Calculated properties

According to BLYP, cubic Li3SrGaTe4 (P-43m) has a min. optical phonon freq. at Γ (imag. as negative) of 39.93 1/cm.

According to SCAN, WSiC2 (P3m1) (remark: doubtful: it includes the strain energy of another functional's geometry) has a formation energy from the elements of 0.31 eV per atom.

According to r2SCAN+D3(BJ), trigonal BeCl2 (beryllium dichloride) (P-3m1) has a volumetric mass density of 2.568 g/cm3, a mean nearest-neighbour distance of 2.251 Å, a cell length a of 3.239 Å, a lattice constant c of 5.686 Å and a shortest Be nearest-neighbor distance of 2.251 Å. In experiments on BeCl2 (orthorhombic, Ibam), the density is 1.9 g/cm³.

At the r2SCAN level, CdHg2Zn2Te5 (Imm2) (+2.25% uniaxial strain along [100], other dimensions held) (remark: without LO-TO splitting) shows a top zone-centre optical mode of 172 1/cm.

According to PBEsol, a free-standing 2D crystal of TaMoS4 (-0.5% uniaxial strain in its plane, at right angles to a shortest lattice vector) has a resulting in-plane strain in the transverse direction of 0.134 %.

According to LDA, Ta3WMo4N4 (P4mm) (+1.5% biaxial strain in the (001) plane, other dimensions held) has a calculated band gap of 0.00 eV.

According to MS2, Cs2SnSe3 (C2/m) has a cell volume per atom of 41.4 Å3/atom. In experiments on Cs2SnSe3 (C2/m), the volume is 41.20 Å³/atom (diffraction).

At the PBE level, rock salt lead monoselenide shows an isotropic shear modulus μ (Hill approximation) of 27.25 GPa, a modulus of elasticity (Hill average) of 68.45 GPa, a second-order elastic constant C11 of 115.4 GPa, a second-order elastic constant C12 of 12.42 GPa and a second-order elastic constant C44 of 17.27 GPa. Experimentally, PbSe (Fm-3m) has a shear modulus of 26.2 GPa (isotropic average of measured elastic constants), a Young's modulus of 64.8 GPa, a C11 of 124 GPa (cubic), a C12 of 19.3 GPa (rock salt, 298 K) and a C44 of 16.42 GPa (rock salt, 195.8 K).

At the PBEsol level, MnFeCo3Ni3 (P-4m2) (-2% biaxial strain in the (001) plane) shows a magnetization M of 1.39 μ_B/atom.

According to PBE0, orthorhombic W2MoSi6 (C222) (+0.5% biaxial strain in the (001) plane) has a calculated band gap of 1.00 eV.

At the PBEsol level, GeSiO4 (P21) (-0.75% biaxial strain in the (001) plane) shows a cell length a of 4.938 Å, a lattice constant b of 4.975 Å, a lattice constant c of 7.030 Å, a volumetric mass density of 3.168 g/cm3 and an εzz (z normal to the (001) plane) of 0.146 %.

At the PBEsol level, cubic NiSe (nickel monoselenide) (F-43m) shows a formation energy from the elements of -0.20 eV per atom. In the lab, NiSe (phase not stated) shows a formation enthalpy of -14.7 kcal/mol (precipitated).

According to PBE, monoclinic SnSiGeO6 (P2) (remark: doubtful) has a hole effective mass mh* harmonically averaged over directions of 2.716 m0.

According to AM05, orthorhombic In3PAsSb (Imm2) (+1.5% biaxial strain in the (100) plane) has a cell volume per atom of 30.5 Å3/atom.

At the WC level, trigonal NiAgCu2 (P-3m1) shows a density of states within about 0.2 eV of the Fermi energy of 0.533 states/eV per atom, an average Fermi velocity of 5.361 10⁵ m/s and a spin polarization near the Fermi level of -18.40 %.

At the PBEsol0 level, GaP (gallium monophosphide) (-1% biaxial strain in the (110) plane) shows a calculated direct band gap of 3.428 eV. As measured, unstrained GaP (zincblende, F-43m) has a smallest direct gap of 2.78 eV (300 K).

At the AM05 level, rock salt cadmium(II) telluride (Fm-3m) (remark: without LO-TO splitting) shows a top zone-centre optical mode of 83 1/cm. In the lab, CdTe (F-43m) shows a highest zone-centre phonon of 141 cm⁻¹ (Raman scattering).

According to LDA, cubic strontium titanium trioxide (-0.8% biaxial strain in the (001) plane) has an average high-frequency dielectric constant of 6.373. In experiments on unstrained SrTiO3 (Pm-3m), the electronic permittivity is 6.1 (refractive index squared).

According to PBE+D3(BJ), monoclinic NbOI2 (niobium oxydiiodide) (C2) has a cell length a of 15.15 Å, a lattice constant b of 3.892 Å, a lattice constant c of 7.511 Å, a volumetric mass density of 5.643 g/cm3, a mean nearest-neighbour distance of 2.343 Å and a lattice angle β of the conventional cell of 105.5 °. In the lab, NbOI2 (C2) shows a = 15.18, b = 3.92, c = 7.52 Å (on the paper's own axes).

According to PET-OMat-S (machine-learned potential), rhombohedral ordered Sn0.5Ge0.5N (R-3m) has a min. optical phonon freq. at Γ (imag. as negative) of -133.8 1/cm.

According to PBE, cubic Ag2PtGa (F-43m) has a second-order elastic constant C44 of 26.33 GPa.

At the PBE level, monoclinic InGa5PAs5 (Cm) (-1.5% biaxial strain in the (010) plane) shows a cell volume per atom of 23.6 Å3/atom.

According to WC, tetragonal dimolybdenum nitride (+2% biaxial strain in the (001) plane) has a density of states within about 0.2 eV of the Fermi energy of 0.682 states/eV per atom.

At the PBE level, monoclinic VTi2ZrN4 (P2/m) (-2% biaxial strain in the (010) plane) shows a magnetization M of 0.11 μ_B/atom.

At the SCAN level, rhombohedral SbBiSe2Te (R3m) (remark: doubtful: the gap is so narrow that the bands may be inverted) shows a conduction-band effective mass of 0.13 m0.

According to PBEsol, trigonal MnCuAsBr (P3m1) (at 4 GPa) has a cell volume per atom of 17.2 Å3/atom.

According to PBEsol, Zn2SnGeO6 (R3) (-0.8% biaxial strain in the (10-10) plane) has a conduction-band effective mass of 0.20 m0.

According to PBE, monoclinic GaAl2N3 (Pm) (+1% uniaxial strain along [010], other dimensions held) has a mean nearest-neighbour distance of 1.917 Å, a shortest N–X distance (X in the first shell) of 1.901 Å and a longest N bond length in the first coordination shell of 1.976 Å.

According to PBE+U, trigonal Li2EuSiO4 (P3121) has a formation energy from the elements of -3.01 eV per atom.

According to SCAN, Nb6AlSb (Pm-3) (+1.5% uniaxial strain along [111]) has a density of states within about 0.2 eV of the Fermi energy of 1.293 states/eV per atom.

According to PBEsol, rhombohedral ordered Si0.5Ge0.125Sn0.375 (R3m) (+0.8% biaxial strain in the (0001) plane) has a cell length a of 4.156 Å, a lattice constant c of 41.01 Å, a volumetric mass density of 4.394 g/cm3, a mean nearest-neighbour distance of 2.496 Å, a shortest Si–X distance (X in the first shell) of 2.353 Å and a longest Si bond length in the first coordination shell of 2.587 Å.

At the PET-OMAD-S (machine-learned potential) level, orthorhombic NbW2Mo2Si10 (Fmmm) (+1.6% biaxial strain in the (100) plane) shows an energy relative to the unstrained structure of 10.34 meV atom⁻¹ and an avg. in-plane stress (+ = tension) of 7.338 GPa.